Computed values

optB86b-vdW gives LiPb (space group Fd-3m) a calculated bandgap energy of 0.0 eV. HSE06@PBE gives AgNbO<sub>3</sub> (silver niobate) (space group #12) a calculated bandgap energy of 2.9 eV. Measurements on AgNbO3 (Pbcm) find a band gap of 2.8 eV (polycrystal, UV-vis absorption). GW (G₀W₀@PBE) predicts that ZrSiO4 (space group Cmmm) (on the lattice of ZrGeO4) has a calculated bandgap energy of 2.9 eV. In the lab, unstrained ZrSiO4 (phase not stated) shows a band gap of 6.5 eV. HSE06@PBE predicts that Li<sub>2</sub>CaSiO<sub>4</sub> (lithium calcium silicate) (space group #152) has a calculated bandgap energy of 6.7 eV. DFT (PBEsol) predicts that paraelectric hexagonal YMnO3 (space group P63/mmc) (spins ferromagnetic) has a calculated bandgap energy of 0.0 eV. As measured, YMnO3 (hexagonal, P63cm) has an optical gap of 1.28 eV (single crystal, 298 K, absorption edge). DFT (PBEsol) predicts that MgZn<sub>3</sub>O<sub>4</sub> (space group #6) (+0.75% shear strain between [001] and [100]) has a calculated bandgap energy of 1.2 eV. Measurements on MgZn3O4 (alloy, P63mc) find a band gap of 3.83 eV (film, optical absorption). DFT (PBEsol) predicts that CsBrF6 (space group R-3) has a calculated bandgap energy of 4.0 eV. HSE06@PBE gives SnSi<sub>7</sub>C<sub>8</sub> (space group #6) a calculated bandgap energy of 2.4 eV.